{"compound": "AlBiO3", "space_group": "Pcca, no. 54", "system": "temperature: 300", "method": "Boltzmann equation in the hybrid HSE06", "average lattice thermal conductivity at 300 K from the Boltzmann transport equation (HSE06) [W/m-K]": 4.37, "lattice thermal conductivity along the least conductive direction at 300 K (BTE, HSE06) [W/m-K]": 2.66, "ratio of κL along the most conductive direction to that along the least conductive at 300 K (Boltzmann transport, HSE06)": 2.29, "HSE06-BTE average phonon linewidth normalized by frequency at 300 K [%]": 2.11, "coherence fraction κC/κL at 300 K (HSE06, BTE) [%]": 11.05}
{"compound": "zinc-blende cadmium selenide", "system": "temperature: 300", "method": "Boltzmann equation in the hybrid HSE06", "average lattice thermal conductivity at 300 K from the Boltzmann transport equation (HSE06) [W/m-K]": 10.28, "lattice thermal conductivity along the least conductive direction at 300 K (BTE, HSE06) [W/m-K]": 10.28, "ratio of κL along the most conductive direction to that along the least conductive at 300 K (Boltzmann transport, HSE06)": 1.00, "HSE06-BTE average phonon linewidth normalized by frequency at 300 K [%]": 2.80, "coherence fraction κC/κL at 300 K (HSE06, BTE) [%]": 1.00, "expt.": "CdSe (P63mc): thermal conductivity 9 W/(m K) (295 K)"}
{"compound": "chalcopyrite CuGaTe2", "space_group": "I-42d", "system": "temperature: 300", "method": "Boltzmann equation in the hybrid HSE06", "average lattice thermal conductivity at 300 K from the Boltzmann transport equation (HSE06) [W/m-K]": 9.87, "lattice thermal conductivity along the least conductive direction at 300 K (BTE, HSE06) [W/m-K]": 9.69, "ratio of κL along the most conductive direction to that along the least conductive at 300 K (Boltzmann transport, HSE06)": 1.06, "HSE06-BTE average phonon linewidth normalized by frequency at 300 K [%]": 1.07, "coherence fraction κC/κL at 300 K (HSE06, BTE) [%]": 1.25, "expt.": "thermal conductivity 0.064 W/(cm K) (chalcopyrite)"}
{"compound": "ZnMgS2", "space_group": "Pna2_1, no. 33", "system": "temperature: 300", "method": "Boltzmann equation in the hybrid HSE06", "average lattice thermal conductivity at 300 K from the Boltzmann transport equation (HSE06) [W/m-K]": 12.89, "HSE06 lattice thermal conductivity along the least conductive direction at 300 K [W/m-K]": 12.35, "ratio of the largest to the smallest principal lattice thermal conductivity at 300 K calculated with the HSE06 hybrid functional": 1.09, "HSE06 average phonon linewidth-to-frequency ratio at 300 K [%]": 1.0, "coherence fraction κC/κL at 300 K (HSE06, BTE) [%]": 1.00}